Calculated properties

[DFT-PBEsol] orthorhombic VTi2ZrN4 (F222), neutral Zr monovacancy, pure-element reservoirs, 32-atom supercell: E_form = 3.46 eV
[DFT (LDA)] HgGa4P4Se (Cm), Sn substituting for P (site 1 of 4), 1 in 12 (remark: doubtful: it includes the strain energy of another functional's geometry): substitutional energy = 1.50 eV
[PET-OMat-S (machine-learned potential)] rhombohedral SnPd2Ti2 (R-3m), (10-11) surface plane, d_slab = 11.1 Å: surface energy γ = 1.55 J/m^2
[DFT (LDA)] orthorhombic SnVS3Se (Ima2), Cl on the Se site, doped with 25% chlorine: D(E) averaged from about 0.4 eV below to about 0.4 eV above E_F = 0.585 states/eV per atom, spin polarization P close to the Fermi level = 41.90 %, net spin magnetic moment per cell = 3.789 μ_B, max. atomic spin moment m_s = 1.012 μ_B
[PET-MAD-S 1.6 (machine-learned potential)] tetragonal ordered Sr2PtCd3Al3.5Ga0.5 (I-42m): cell volume per atom = 22.8 A^3/atom
[DFT (r2SCAN)] orthorhombic Sn2Cu2La3 (Immm), (100) surface plane, d_slab = 4.4 Å: workfunction = 2.85 eV
[G0W0+BSE] tetragonal SnZrSiGeO8 (I-4m2): refractive index at 589 nm including excitonic effects = 1.968
[r2SCAN+SOC] hexagonal Zn3Pd2Sc (P6/mmm), Pt on the Pd site, doped with 16.7% platinum: D(E) averaged from about 0.4 eV below to about 0.4 eV above E_F = 0.522 states/eV per atom
[r2SCAN+rVV10] tetragonal CuRh5Fe4 (P4/mmm), (101) surface plane, d_slab = 8.8 Å: total magnetic moment per atom = 1.90 Bohr magnetons per atom
[DFT-PBEsol] cobalt dioxide, Pd on the Co site in a sheet, 1/12 substitution: workfunction = 7.52 eV
[DFT (r2SCAN)] Zr7As4 (P-1), P substituting for As (site 4 of 4), 1 in 16: substitutional energy = -0.37 eV
[DFT (r2SCAN)] cubic barium iron niobate (Fm-3m) (remark: not the ground state): total magnetic moment per atom = 0.50 Bohr magnetons per atom
[DFT (r2SCAN)] rhombohedral RuTi4 (R-3m): length of lattice vector a = 4.461 Å, length of lattice vector c = 13.86 Å, calculated density = 6.099 g/cm³, ⟨d_NN⟩ = 2.599 Å, minimum nearest-neighbour distance = 2.516 Å
[mBEEF] monoclinic ordered Hf2.5Zr1.5N (C2/c), neutral O interstitial defect, 40-atom supercell: D(E) averaged from about 0.4 eV below to about 0.4 eV above E_F = 0.819 states/eV per atom
[DFT (r2SCAN)] B3N2As (I-4m2), neutral B vacancy (next to 4 N), 30-atom cell: mean outward displacement of first-shell atoms from the defect site = 0.270 Å, largest atomic shift in the host crystal = 0.277 Å
[DFT (r2SCAN)] monoclinic Sn4Au2Pd (C2/m), (010) surface plane, d_slab = 6.3 Å: ⟨d_NN⟩ = 2.699 Å, film thickness t from the outermost nuclear positions = 5.112 Å, minimum nearest-neighbour distance = 2.648 Å
[N12] orthorhombic BiSn3Cu4 (Pmm2), Pb on the Bi site, 1/4 substitution: D(E) averaged from about 0.4 eV below to about 0.4 eV above E_F = 0.351 states/eV per atom
[hybrid DFT (HSE06)] tetragonal NiFeHf6 (I4/mmm): calculated band-gap energy = 0.00 eV
[HSEsol] orthorhombic ordered Ge0.5Si0.5O2 (Cmmm), (010) surface plane, d_slab = 15.3 Å: calculated band-gap energy = 4.33 eV
[DFT (r2SCAN)] triclinic Pt5CaSb (P-1), neutral Ca antisite on the Pt site (12-fold site), 42-atom supercell: D(E) averaged from about 0.4 eV below to about 0.4 eV above E_F = 0.481 states/eV per atom
[DFT (r2SCAN)] orthorhombic nickel metavanadate (Amm2), N on the O site (2-fold site), doped with 16.7% nitrogen: length of lattice vector a = 5.162 Å, cell length b = 5.306 Å, length of lattice vector c = 9.317 Å, relative change in volume per atom = -0.457 %
[BEEF-vdW] monoclinic W2VNbSi2C6 (Cm) (remark: doubtful: it includes the strain energy of another functional's geometry): enthalpy of formation = 0.20 eV/atom
[DFT-PBEsol] tetragonal Rh3YP (I4mm), (100) surface plane, d_slab = 5.9 Å: surface energy γ = 1.95 J/m^2
[PET-OMat-S (machine-learned potential)] rhombohedral Bi3Ga4SbS8 (R-3m): cell volume per atom = 24.0 A^3/atom
[DFT (LDA)] orthorhombic RuNbP (Pnma), (001) surface plane, d_slab = 10.7 Å: D(E) averaged from about 0.2 eV below to about 0.2 eV above E_F = 0.665 states/eV per atom
[r2SCAN+D4] monoclinic Na2HOBr (P21/m), (010) surface plane, d_slab = 3.7 Å (remark: doubtful: this method may have relaxed the cell to another structure than the given one): electron affinity χ = 1.81 eV
[DFT (r2SCAN)] trigonal Sn3TiS6Se2 (P-3m1), neutral S monovacancy (site 3 of 3), 36-atom supercell: net spin magnetic moment per cell = 1.911 μ_B, max. atomic spin moment m_s = 0.535 μ_B
[EV93] Y2SnC (P63/mmc), (11-20) surface, 5.4 Å film: workfunction = 2.43 eV
[hybrid DFT (HSE06)] rhombohedral Na5HCl4 (R-3m): cell volume per atom = 21.1 A^3/atom
[DFT-PBEsol] Ge3SeTe2 (P3m1), (11-20) surface, 4.1 Å film: electron affinity χ = 4.07 eV
[PET-MAD-S 1.6 (machine-learned potential)] tetragonal Rh2Ir (I41/amd), (001) surface plane, d_slab = 5.7 Å: surface energy γ = 2.91 J/m^2
[hybrid DFT (HSE06)] LiCrSe2 (P-3m1): length of lattice vector a = 3.682 Å, length of lattice vector c = 6.255 Å, calculated density = 4.905 g/cm³, ⟨d_NN⟩ = 2.595 Å, minimum nearest-neighbour distance = 2.548 Å [lab value: a = 3.654, c = 6.289 Å (300 K, neutron powder diffraction)]